Computed values

K4GeO4 in P-1 / GW (G0W0 from r2SCAN) / calculated min. direct gap 5.73 eV / Z_VBM 0.77 / Z_CBM 0.87 / calculated E_g (with SOC) 5.67 eV / calculated E_g^dir (with SOC) 5.73 eV
K2BaUF8 in I-4m2 / HSE06 / calculated min. direct gap 3.46 eV
tetragonal Cs₂PbCrBr₆ in I4/mmm / HSE06 / calculated min. direct gap 1.39 eV
GdCoH3 in Cmcm / HSE06 / calculated min. direct gap 0.82 eV
monoclinic Ni₂Co₃Te₃O₁₆ in Cm / HSE06 / calculated min. direct gap 1.42 eV
orthorhombic RbAlH₂ in Pnma / HSE06 / calculated min. direct gap 1.81 eV / calculated E_g (with SOC) 1.81 eV
CsTl2VSe4 in I-42m / HSE06 / calculated min. direct gap 2.40 eV / calculated E_g (with SOC) 2.36 eV / calculated E_g^dir (with SOC) 2.36 eV
Cs2La2US6 in C2/m / HSE06 / calculated min. direct gap 2.73 eV
monoclinic NaScB₂O₅ in P2₁/c / HSE06 / calculated min. direct gap 7.05 eV / calculated E_g (with SOC) 7.01 eV
orthorhombic Ac₂MgMnS₅ in Cmc2₁ / HSE06 / calculated min. direct gap 2.39 eV / calculated E_g (with SOC) 2.19 eV
tetragonal Aurivillius-phase BaBi₄Ti₄O₁₅ / HSE06 / calculated min. direct gap 3.51 eV / calculated E_g (with SOC) 2.61 eV / calculated E_g^dir (with SOC) 3.00 eV [expt.: BaBi4Ti4O15 (orthorhombic Aurivillius, Cmc21): optical gap 3.2 eV (direct, UV-vis absorption)]
monoclinic C₆H₁₇Ag₂N₃O₅S₂ in P2₁ / HSE06 / calculated min. direct gap 3.37 eV / calculated E_g (with SOC) 3.34 eV
orthorhombic Rb₂CoTe₂ in Ibam / HSE06 / calculated min. direct gap 2.82 eV / calculated E_g (with SOC) 2.80 eV
triclinic SrSeO₃ in P1 / HSE06 / calculated min. direct gap 5.81 eV / calculated E_g (with SOC) 5.79 eV
tetragonal Tl₂MnF₅ in P4/mmm / HSE06 / calculated min. direct gap 3.94 eV / calculated E_g (with SOC) 3.72 eV
monoclinic Rb₂Zn₂OS₂ in C2/m / HSE06 / calculated min. direct gap 3.58 eV / calculated E_g (with SOC) 3.57 eV
Cs2KLuCl6 in Fm-3m / r2SCAN+rVV10 / calculated min. direct gap 5.97 eV
BaTe2 in Pnma / HSE06 / calculated min. direct gap 1.07 eV / calculated E_g (with SOC) 0.75 eV / calculated E_g^dir (with SOC) 0.81 eV
CoTaTe2 in P21/c / HSE06 / calculated min. direct gap 0.08 eV
triclinic CaGd₄O₇ in P1̄ / HSE06 / calculated min. direct gap 5.32 eV
monoclinic Tl₂Pu₂HfSe₆ in C2/m / HSE06 / calculated min. direct gap 2.01 eV
monoclinic La₂InN₃ in C2/c / HSE06 / calculated min. direct gap 2.61 eV / calculated E_g (with SOC) 2.61 eV
orthorhombic Cs₂CoFeS₄ in Fddd / HSE06 / calculated min. direct gap 1.42 eV
monoclinic Rb₄AgAuBi₂ in C2/m / HSE06 / calculated min. direct gap 1.49 eV / calculated E_g (with SOC) 1.10 eV / calculated E_g^dir (with SOC) 1.43 eV
rhombohedral Ba₃Y(BO₃)₃ in R3̄ / HSE06 / calculated min. direct gap 6.50 eV / calculated E_g (with SOC) 6.45 eV
monoclinic Ce₂O(CN₂)₂ in C2/c / r2SCAN / calculated min. direct gap 0.82 eV
monoclinic Al₂S₃ in C2/m / HSE06 / calculated min. direct gap 2.81 eV / calculated E_g (with SOC) 2.49 eV [expt.: Al2S3 (P61): band gap 4.1 eV; Al2S3 (wurtzite): band gap 4.1 eV (298 K)]
monoclinic Na₂SnO₃ in C2/m / HSE06 / calculated min. direct gap 4.50 eV / calculated E_g (with SOC) 4.39 eV / calculated E_g^dir (with SOC) 4.49 eV [expt.: Na2SnO3 (C2/c): band gap 4.2 eV (powder, diffuse reflectance at room temperature)]
Fr2TiTe3O12 in R-3m / HSE06 / calculated min. direct gap 3.61 eV / calculated E_g (with SOC) 3.27 eV / calculated E_g^dir (with SOC) 3.59 eV
rhombohedral BiAlO₃ in R3m / HSE06 / calculated min. direct gap 4.16 eV / calculated E_g (with SOC) 3.70 eV / calculated E_g^dir (with SOC) 3.79 eV
tetragonal MnInAlSe₄ in I4̄ / HSE06 / calculated min. direct gap 2.58 eV
trigonal Cs₂ThCl₆ in P3̄m1 / HSE06 / calculated min. direct gap 6.34 eV / calculated E_g (with SOC) 6.29 eV / calculated E_g^dir (with SOC) 6.29 eV